Computed values

Formula, Symmetry, Case, Functional, Result, observed
C₁₈H₁₄O₂Se₂, P-1, "(010) biaxial strain, ε = -1.5%", rVV10, calculated Eg^dir 0.912 eV, -
MnNi6Cd, P-6m2, -, PBEsol, E_f 0.06 eV/atom, -
Br, I4/mmm, -, rev-vdW-DF2, DOS near EF (about ±0.2 eV) 0.451 states/eV per atom; mean magnitude of the group velocity on the Fermi surface 12.19 10⁵ m/s; E − E(Cmce) 144.0 meV atom⁻¹, -
CO₂, Pbcn, -, SevenNet-0+D3(BJ) (machine-learned potential), mean atomic volume 14.7 Å³/atom, "CO2 (Pa-3): volume 14.82 Å³/atom (150 K, diffraction)"
Sn₄PbMgSe₆, C2/m, -, r2SCAN, avg. NN distance at the Mg site (6 neighbors) 2.812 Å, -
NbVIr10, C2/m, -, r2SCAN, DOS near EF (about ±0.4 eV) 0.665 states/eV per atom; arithmetic mean of the Voigt and Reuss shear moduli 216.8 GPa; VRH Young's modulus 538.8 GPa; Poisson's ratio (Voigt–Reuss–Hill average) 0.242; longitudinal wave velocity of the polycrystalline aggregate 5.650 km/s; S-wave velocity of the polycrystalline material 3.295 km/s, -
Sc₅Sb, Cmmm, at 1 GPa, r2SCAN, DOS near EF (about ±0.2 eV) 1.499 states/eV per atom, -
Ta₂W₅, R-3m, -, LDA, DOS near EF (about ±0.2 eV) 0.382 states/eV per atom, -
BaAl2ZrO6, P21/c, -, HSE06, calculated Eg^dir 5.700 eV, -
LuCuO₂, R-3m, -, vdW-DF-C09, single-crystal elastic constant C33 316.0 GPa; single-crystal elastic constant C44 10.57 GPa; Poisson's ratio (Voigt–Reuss–Hill average) 0.383, -
CdHg₃MgSe₅, C222₁, -, HSE06, calculated band gap 0.81 eV, -
HfZr3Mo2Si4, Amm2, "+2% biaxial strain in the (001) plane, other dimensions held", rMS-RPBEl, DOS near EF (about ±0.2 eV) 0.370 states/eV per atom, -
Ga₂YB₂N₅, R3m, -, TM, mean atomic volume 10.3 Å³/atom, -
Rb₂K₂ZnP₂, R-3m, +2.4% uniaxial deformation along [1-100], LDA, strain energy 1.790 meV atom⁻¹; uniaxial stress σ (positive in tension) 0.685 GPa, -
Sr2NiAg, P63/mmc, -, r2SCAN, K0 25 GPa, -
MoRuCo, Amm2, "(001) biaxial strain, ε = +1%", r2SCAN, DOS near EF (about ±0.2 eV) 0.975 states/eV per atom; strain energy 4.236 meV atom⁻¹; mean in-plane stress (negative in compression) 5.078 GPa, -